DFT results

Task: estimate the r2SCAN-L result for calcium scandium molybdenum oxide (Ca$_2$ScMoO$_6$) (C2/m, No. 12).
Answer: average DOS within approximately ±0.4 eV of the Fermi level 0.293 states/eV per atom, spin polarisation of the electronic states near the Fermi level 87.04 % and largest atomic spin magnetic moment 0.829 μ_B

Q: What does r2SCAN meta-GGA give for a neutral platinum monovacancy in calcium platinum phosphide (CaPtP) (P$\bar{3}$m1, No. 164) (54-atom cell) (remark: doubtful)?
A: The average DOS within approximately ±0.4 eV of the Fermi level is 0.477 states/eV per atom.

Task: estimate the r2SCAN meta-GGA result for a neutral oxygen self-interstitial in scandium bismuth oxide (Sc$_2$BiO) (P4/nmm, No. 129) (32-atom cell).
Answer: average DOS within approximately ±0.4 eV of the Fermi level 0.384 states/eV per atom

Q: What does DFT-LDA give for the (10-10) surface of CaAgBi (P63mc) (12.5 Å film)?
A: The E$_{vac}$ − E$_{CBM}$ is 4.37 eV.

Task: estimate the r2SCAN+D3(BJ)-ATM result for OSr$_2$Te(110) (Cmcm, No. 63) (4.1 Å film).
Answer: E$_{surf}$ 0.64 J/m^2

Task: estimate the DFT (PBEsol) result for TaCoNi$_2$ intermetallic (I$\bar{4}$m2, No. 119).
Answer: average DOS within approximately ±0.2 eV of the Fermi level 0.942 states/eV per atom, average electron speed at the Fermi level 2.125 10⁵ m/s, Hill-averaged shear modulus G$_H$ 105.3 GPa, Young's modulus E in the Hill approximation 277.4 GPa, C$_{11}$ 336.0 GPa and C$_{12}$ 215.4 GPa

Task: estimate the r2SCAN meta-GGA result for hafnium titanium vanadium silicide (HfTi$_2$VSi$_8$) (P1, No. 1).
Answer: cell length a 3.531 angstrom, lattice constant b 7.046 angstrom and length of lattice vector c 7.152 angstrom

Experiment gives NbS2 (P-3m1) a = 3.42, c = 5.938 Å (film, 293 K, synchrotron powder XRD).
Q: What does r2SCAN+D3(BJ) give for 1T-NbS$_2$ (P$\bar{3}$m1, No. 164)?
A: The cell length a is 3.371 angstrom and the length of lattice vector c is 5.882 angstrom.

Q: What does HSE06 hybrid DFT give for a (100)-oriented surface of SrRuIrGa$_2$ intermetallic (I$\bar{4}$m2, No. 119) (6.4 Å film)?
A: The average DOS within approximately ±0.2 eV of the Fermi level is 0.476 states/eV per atom.

Task: estimate the DFT (PBEsol) result for a substitutional copper impurity at the cadmium site in rubidium magnesium cadmium fluoride (Rb$_2$MgCdF$_6$) (Fm$\bar{3}$m, No. 225) (1 in 4).
Answer: M$_{tot}$ per cell 1 μ_B and largest atomic spin magnetic moment 0.737 μ_B

Q: What does r2SCAN meta-GGA give for a substitutional palladium impurity at the copper site in chalcopyrite BCuSe$_2$ (25% Pd)?
A: The calculated widest gap in the density of states around E$_F$ is 1.060 eV and the calculated energy gap between occupied and unoccupied states is 0.000 eV.

Q: What does DFT (PBEsol) give for a substitutional tantalum impurity at the zirconium site in monoclinic Mo$_2$O$_8$Zr (C2/c, No. 15) (1 in 4) (remark: doubtful: the moment doesn't fit the electron count, so bands are partly filled on this k-mesh)?
A: The M$_{tot}$ per cell is 0.554 μ_B and the largest atomic spin magnetic moment is 0.057 μ_B.

Task: estimate the HSE06 hybrid DFT result for IrPtCo6Si4 (Pm).
Answer: net magnetization 0.46 μB per atom

Q: What does r2SCAN meta-GGA give for a substitutional lanthanum impurity at the calcium site in ordered Sr$_{0.75}$Ca$_{0.25}$Zn (P4/mmm, No. 123) (1 in 4)?
A: The average DOS within approximately ±0.4 eV of the Fermi level is 0.675 states/eV per atom.

Q: What does DFT (PBEsol) give for Fe$_5$Al$_6$ intermetallic (C2/m, No. 12)?
A: The average DOS within approximately ±0.4 eV of the Fermi level is 0.862 states/eV per atom, the spin polarisation of the electronic states near the Fermi level is -41.36 % and the largest atomic spin magnetic moment is 1.807 μ_B.

Q: What does PET-OMAD-S (machine-learned potential) give for TaVWSi6 (Fmm2)?
A: The Hill-averaged shear modulus G$_H$ is 136.8 GPa, the Young's modulus E in the Hill approximation is 330.1 GPa, the Poisson's ratio (Hill) is 0.206, the polycrystalline longitudinal elastic wave velocity v$_l$ is 6.798 km/s, the polycrystalline shear wave velocity is 4.136 km/s and the Debye temperature from elastic wave velocities is 571.6 K.

Task: estimate the HISS+SOC result for a sheet of Bi2OS2 (C2/m) (2 layers).
Answer: IP 6.05 eV

Measurements on Pt3Sn (Pm-3m) find a formation enthalpy of -200.8 kJ/mol, or -0.5204 eV/atom (298 K, direct calorimetry).
Task: estimate the r2SCAN-L result for Cu3Au-type Pt$_3$Sn (remark: doubtful: it includes the strain energy of another functional's geometry).
Answer: formation enthalpy -0.36 eV atom⁻¹

Task: estimate the DFT-LDA result for a neutral manganese self-interstitial in manganese tin sulfide (Mn$_2$SnS$_6$) (C2/m, No. 12) (27-atom cell).
Answer: M$_{tot}$ per cell 21 μ_B and largest atomic spin magnetic moment 3.914 μ_B

Q: What does r2SCAN meta-GGA give for a (11$\bar{2}$0)-oriented surface of gold indium antimonide (Au$_5$In$_2$Sb$_2$) (P$\bar{3}$m1, No. 164) (4.1 Å film)?
A: The average nearest-neighbour interatomic distance is 2.757 angstrom, the vertical distance between the film's topmost and bottommost nuclei is 2.902 angstrom and the shortest nearest-neighbor distance is 2.747 angstrom.

Q: What does r2SCAN+rVV10 give for a neutral interstitial hydrogen atom in nickel germanide (Ni$_8$Ge) (I4/mmm, No. 139) (27-atom cell)?
A: The average DOS within approximately ±0.4 eV of the Fermi level is 0.989 states/eV per atom, the M$_{tot}$ per cell is 11.34 μ_B and the largest atomic spin magnetic moment is 0.601 μ_B.

Task: estimate the r2SCAN meta-GGA result for a neutral H interstitial in Ca4GeSe5 (I4) (30-atom cell, from the pure elements).
Answer: formation energy E$_f$ 1.40 eV

Task: estimate the DFT (PBEsol) result for Ag$_4$Hf$_2$S$_4$SeTe (Cm, No. 8).
Answer: average volume per atom 22.9 A^3/atom

Task: estimate the PET-OMat-S (machine-learned potential) result for Al$_2$As$_3$In$_6$N$_4$P (Cm, No. 8).
Answer: frequency of the highest optical mode at Γ in the computed cell 572.7 cm-1 and alloy formation enthalpy from the Pm parent compounds In$_3$AlN$_2$As$_2$ and In$_3$AlN$_2$P$_2$ 1.073 meV/atom